{"compound": "rhombohedral Rb2Sr(TeO3)2", "space_group": "R-3", "method": "r2SCAN", "maximum phonon frequency ω_max at the Gamma point (no NAC) [1/cm]": 759, "strongest IR peak wavenumber [1/cm]": 706, "relative contribution of the strongest band to the total infrared intensity [%]": 61, "integrated molar absorption coefficient of the strongest IR line [km/mol per formula unit]": 2426, "total integrated infrared absorption intensity per unit volume [km/mol per Å³]": 17.75}
{"compound": "tetragonal sodium tetrahydroaluminate (NaAlH4)", "space_group": "I-4", "system": "window: 120 400", "method": "PBEsol", "maximum phonon frequency ω_max at the Gamma point (no NAC) [1/cm]": 1728, "measured": "NaAlH4 (I41/a): highest zone-centre phonon 1762 cm⁻¹ (Raman)"}
{"compound": "CaGa2Te4", "space_group": "I422", "method": "r2SCAN", "maximum phonon frequency ω_max at the Gamma point (no NAC) [1/cm]": 236, "relative contribution of the strongest band to the total infrared intensity [%]": 33, "integrated molar absorption coefficient of the strongest IR line [km/mol per formula unit]": 572, "total integrated infrared absorption intensity per unit volume [km/mol per Å³]": 7.87}
{"compound": "monoclinic BaCu2Sn2", "space_group": "C2/m", "method": "r2SCAN", "maximum phonon frequency ω_max at the Gamma point (no NAC) [1/cm]": 207, "minimum optical vibrational frequency [1/cm]": 76, "Ba vibrational wavenumber (in phase with its own images) [1/cm]": 76}
{"compound": "Rb2(N3)Br", "space_group": "R-3m", "method": "r2SCAN", "maximum phonon frequency ω_max at the Gamma point (no NAC) [1/cm]": 2144, "Raman scattering efficiency of the strongest peak in the 120–400 cm⁻¹ range [10⁻⁹ per cm and steradian]": 0.0, "total Raman efficiency S_tot in the 120–400 cm⁻¹ window without LO lines [10⁻⁹ per cm and steradian]": 0.0}
{"compound": "cubic K2PaNbO6", "space_group": "Fm-3m", "method": "r2SCAN+rVV10", "maximum phonon frequency ω_max at the Gamma point (no NAC) [1/cm]": 871, "frequency of the most intense Raman mode in the 120–400 cm⁻¹ range [1/cm]": 370, "Raman scattering efficiency of the strongest peak in the 120–400 cm⁻¹ range [10⁻⁹ per cm and steradian]": 18.6, "total Raman efficiency S_tot in the 120–400 cm⁻¹ window without LO lines [10⁻⁹ per cm and steradian]": 18.8, "area of the most intense Raman band in the 120–400 cm⁻¹ range as a percentage of the full-spectrum area [%]": 17}
{"compound": "orthorhombic ScTaO2F4", "space_group": "Amm2", "method": "r2SCAN+rVV10", "maximum phonon frequency ω_max at the Gamma point (no NAC) [1/cm]": 637, "frequency of the most intense Raman mode in the 120–400 cm⁻¹ range [1/cm]": 252, "Raman scattering efficiency of the strongest peak in the 120–400 cm⁻¹ range [10⁻⁹ per cm and steradian]": 578.0, "total Raman efficiency S_tot in the 120–400 cm⁻¹ window without LO lines [10⁻⁹ per cm and steradian]": 1858.6, "area of the most intense Raman band in the 120–400 cm⁻¹ range as a percentage of the full-spectrum area [%]": 19}
{"compound": "orthorhombic K2Li3AlSe4", "space_group": "C222", "method": "r2SCAN", "maximum phonon frequency ω_max at the Gamma point (no NAC) [1/cm]": 459, "strongest Raman mode frequency [1/cm]": 193, "Raman efficiency of the most intense line above 50 cm⁻¹ [10⁻⁹ per cm and steradian]": 256.4, "combined scattering efficiency of all Raman peaks above 50 cm⁻¹ (longitudinal optical phonons omitted) [10⁻⁹ per cm and steradian]": 491.1, "integrated intensity of the strongest Raman peak relative to the total above 50 cm⁻¹ (LO modes excluded) [%]": 52}
{"compound": "tetragonal barium dihydride (BaH2)", "space_group": "P4/nmm", "method": "r2SCAN+rVV10", "maximum phonon frequency ω_max at the Gamma point (no NAC) [1/cm]": 1006, "strongest IR peak wavenumber [1/cm]": 461, "relative contribution of the strongest band to the total infrared intensity [%]": 37, "integrated molar absorption coefficient of the strongest IR line [km/mol per formula unit]": 2450, "total integrated infrared absorption intensity per unit volume [km/mol per Å³]": 118.82}
{"compound": "monoclinic zinc bisulfate (Zn(HSO4)2)", "space_group": "P2_1/c", "method": "r2SCAN", "maximum phonon frequency ω_max at the Gamma point (no NAC) [1/cm]": 3257, "frequency of the most intense Raman mode in the 700–1400 cm⁻¹ range [1/cm]": 1068, "Raman scattering efficiency of the strongest peak in the 700–1400 cm⁻¹ range [10⁻⁹ per cm and steradian]": 71.9, "total Raman efficiency S_tot in the 700–1400 cm⁻¹ window without LO lines [10⁻⁹ per cm and steradian]": 143.0, "area of the most intense Raman band in the 700–1400 cm⁻¹ range as a percentage of the full-spectrum area [%]": 24}
{"compound": "Na3OBr", "space_group": "Pm-3m", "method": "r2SCAN+rVV10", "maximum phonon frequency ω_max at the Gamma point (no NAC) [1/cm]": 396, "strongest IR peak wavenumber [1/cm]": 396, "relative contribution of the strongest band to the total infrared intensity [%]": 59, "integrated molar absorption coefficient of the strongest IR line [km/mol per formula unit]": 657, "total integrated infrared absorption intensity per unit volume [km/mol per Å³]": 12.20}
{"compound": "trigonal LiAlP2S6", "space_group": "P-31c", "method": "r2SCAN+rVV10", "maximum phonon frequency ω_max at the Gamma point (no NAC) [1/cm]": 583, "frequency of the most intense Raman mode in the 120–400 cm⁻¹ range [1/cm]": 390, "Raman scattering efficiency of the strongest peak in the 120–400 cm⁻¹ range [10⁻⁹ per cm and steradian]": 1750.6, "total Raman efficiency S_tot in the 120–400 cm⁻¹ window without LO lines [10⁻⁹ per cm and steradian]": 3510.8, "area of the most intense Raman band in the 120–400 cm⁻¹ range as a percentage of the full-spectrum area [%]": 47}
{"compound": "triclinic KCl3·2H2O", "space_group": "P-1", "method": "r2SCAN", "maximum phonon frequency ω_max at the Gamma point (no NAC) [1/cm]": 3772, "frequency of the most intense Raman mode in the 120–400 cm⁻¹ range [1/cm]": 261, "Raman scattering efficiency of the strongest peak in the 120–400 cm⁻¹ range [10⁻⁹ per cm and steradian]": 10288.6, "total Raman efficiency S_tot in the 120–400 cm⁻¹ window without LO lines [10⁻⁹ per cm and steradian]": 10464.7, "area of the most intense Raman band in the 120–400 cm⁻¹ range as a percentage of the full-spectrum area [%]": 75}
{"compound": "RbKSiS3", "space_group": "C2/m", "method": "r2SCAN+rVV10", "maximum phonon frequency ω_max at the Gamma point (no NAC) [1/cm]": 596, "frequency of the most intense Raman mode in the 120–400 cm⁻¹ range [1/cm]": 399, "Raman scattering efficiency of the strongest peak in the 120–400 cm⁻¹ range [10⁻⁹ per cm and steradian]": 222.9, "total Raman efficiency S_tot in the 120–400 cm⁻¹ window without LO lines [10⁻⁹ per cm and steradian]": 443.4, "area of the most intense Raman band in the 120–400 cm⁻¹ range as a percentage of the full-spectrum area [%]": 41}
{"compound": "tetragonal Li2PdH2", "space_group": "I4/mmm", "method": "r2SCAN", "maximum phonon frequency ω_max at the Gamma point (no NAC) [1/cm]": 1809, "minimum optical vibrational frequency [1/cm]": 260, "H vibrational wavenumber (in phase with its own images) [1/cm]": 1056}
{"compound": "L-antimony(III) oxide fluoride", "method": "r2SCAN+rVV10", "maximum phonon frequency ω_max at the Gamma point (no NAC) [1/cm]": 619, "frequency of the most intense Raman mode in the 120–400 cm⁻¹ range [1/cm]": 246, "Raman scattering efficiency of the strongest peak in the 120–400 cm⁻¹ range [10⁻⁹ per cm and steradian]": 317.8, "total Raman efficiency S_tot in the 120–400 cm⁻¹ window without LO lines [10⁻⁹ per cm and steradian]": 577.8, "area of the most intense Raman band in the 120–400 cm⁻¹ range as a percentage of the full-spectrum area [%]": 27}
{"compound": "hexagonal CaAg2Au3", "space_group": "P6/mmm", "method": "r2SCAN", "maximum phonon frequency ω_max at the Gamma point (no NAC) [1/cm]": 187, "minimum optical vibrational frequency [1/cm]": -54}
{"compound": "orthorhombic ordered Zr0.25Ti0.75H", "space_group": "Cmmm", "method": "r2SCAN", "maximum phonon frequency ω_max at the Gamma point (no NAC) [1/cm]": 1405, "minimum optical vibrational frequency [1/cm]": 156, "H vibrational wavenumber (in phase with its own images) [1/cm]": 1296}
{"compound": "cubic LiCoAlSi", "space_group": "F-43m", "method": "r2SCAN", "maximum phonon frequency ω_max at the Gamma point (no NAC) [1/cm]": 520, "minimum optical vibrational frequency [1/cm]": 244, "rms vibrational wavenumber [1/cm]": 327}
{"compound": "calcite-type aluminium orthoborate", "method": "r2SCAN+rVV10", "maximum phonon frequency ω_max at the Gamma point (no NAC) [1/cm]": 1268, "frequency of the most intense Raman mode in the 120–400 cm⁻¹ range [1/cm]": 326, "Raman scattering efficiency of the strongest peak in the 120–400 cm⁻¹ range [10⁻⁹ per cm and steradian]": 0.5, "total Raman efficiency S_tot in the 120–400 cm⁻¹ window without LO lines [10⁻⁹ per cm and steradian]": 0.5, "area of the most intense Raman band in the 120–400 cm⁻¹ range as a percentage of the full-spectrum area [%]": 3}
{"compound": "GaAsO4", "space_group": "I-4", "method": "r2SCAN", "maximum phonon frequency ω_max at the Gamma point (no NAC) [1/cm]": 921, "frequency of the most intense Raman mode in the 120–400 cm⁻¹ range [1/cm]": 399, "Raman scattering efficiency of the strongest peak in the 120–400 cm⁻¹ range [10⁻⁹ per cm and steradian]": 198.2, "total Raman efficiency S_tot in the 120–400 cm⁻¹ window without LO lines [10⁻⁹ per cm and steradian]": 241.0, "area of the most intense Raman band in the 120–400 cm⁻¹ range as a percentage of the full-spectrum area [%]": 62}
{"compound": "trigonal Li2MoO3(TeO3)", "space_group": "P-3", "method": "r2SCAN+rVV10", "maximum phonon frequency ω_max at the Gamma point (no NAC) [1/cm]": 935, "Raman scattering efficiency of the strongest peak in the 120–400 cm⁻¹ range [10⁻⁹ per cm and steradian]": 133.5, "total Raman efficiency S_tot in the 120–400 cm⁻¹ window without LO lines [10⁻⁹ per cm and steradian]": 589.8, "area of the most intense Raman band in the 120–400 cm⁻¹ range as a percentage of the full-spectrum area [%]": 7}
{"compound": "rhombohedral yttrium oxide chloride", "method": "r2SCAN+rVV10", "maximum phonon frequency ω_max at the Gamma point (no NAC) [1/cm]": 511, "frequency of the most intense Raman mode in the 120–400 cm⁻¹ range [1/cm]": 171, "Raman scattering efficiency of the strongest peak in the 120–400 cm⁻¹ range [10⁻⁹ per cm and steradian]": 143.3, "total Raman efficiency S_tot in the 120–400 cm⁻¹ window without LO lines [10⁻⁹ per cm and steradian]": 197.6, "area of the most intense Raman band in the 120–400 cm⁻¹ range as a percentage of the full-spectrum area [%]": 44}
{"compound": "orthorhombic KNaRhH5", "space_group": "Ama2", "method": "r2SCAN", "maximum phonon frequency ω_max at the Gamma point (no NAC) [1/cm]": 2037, "strongest IR peak wavenumber [1/cm]": 1494, "relative contribution of the strongest band to the total infrared intensity [%]": 45, "integrated molar absorption coefficient of the strongest IR line [km/mol per formula unit]": 3754, "total integrated infrared absorption intensity per unit volume [km/mol per Å³]": 75.47}